First-principles data

When calcium hydrogen sulfide (Ca(SH)2) (P-3m1) is calculated with HSE06 hybrid DFT, the calculated VBM–CBM gap is 4.54 eV.
When DyB3O6 (C2/c) is calculated with HSE06 hybrid DFT (remark: 4f levels left out), the calculated VBM–CBM gap is 7.06 eV.
When KGd4O2N3 (R-3m) is calculated with HSE06 hybrid DFT, the calculated VBM–CBM gap is 1.14 eV.
When Ba2CdTeO6 (Fm-3m) is calculated with HSE06 hybrid DFT, the calculated VBM–CBM gap is 2.87 eV. Experiment gives Ba2CdTeO6 (I4/m) a band gap of 3.3 eV (powder, diffuse reflectance).
We ran HSE06 hybrid DFT on Li5GaS4 (P2_1/m) and found that its calculated VBM–CBM gap is 3.95 eV.
We ran HSE06 hybrid DFT on K2PdC2 (P-3m1) and found that its calculated VBM–CBM gap is 2.27 eV. In experiments on it, the optical gap is 2.55 eV (at the absorption edge's inflection point, at an unstated temperature, by diffuse reflectance, on a powder).
When KCu3S2 (C2/m) is calculated with HSE06 hybrid DFT, the calculated VBM–CBM gap is 1.50 eV. In experiments on it, the band gap is 1.46 eV (powder, UV-vis absorption).
When K2Tl4Cu3Cl10 (Pmm2) is calculated with HSE06 hybrid DFT, the calculated VBM–CBM gap is 0.00 eV.
We ran DD-r2SCANH with spin-orbit coupling on SrLa2O3(O2) (P6_3/mmc) and found that its calculated VBM–CBM gap is 6.05 eV.
When Rb2NaYCl6 (Fm-3m) is calculated with evGW0, the calculated VBM–CBM gap is 8.27 eV.
When Li2AlB (F-43m) is calculated with r2SCAN meta-GGA, the calculated VBM–CBM gap is 0.80 eV.
We ran HSE06 hybrid DFT on uranyl oxide (UO3) (Cmmm) and found that its calculated VBM–CBM gap is 3.32 eV. Measurements on UO3 (phase not stated) find a band gap of 2.3 eV.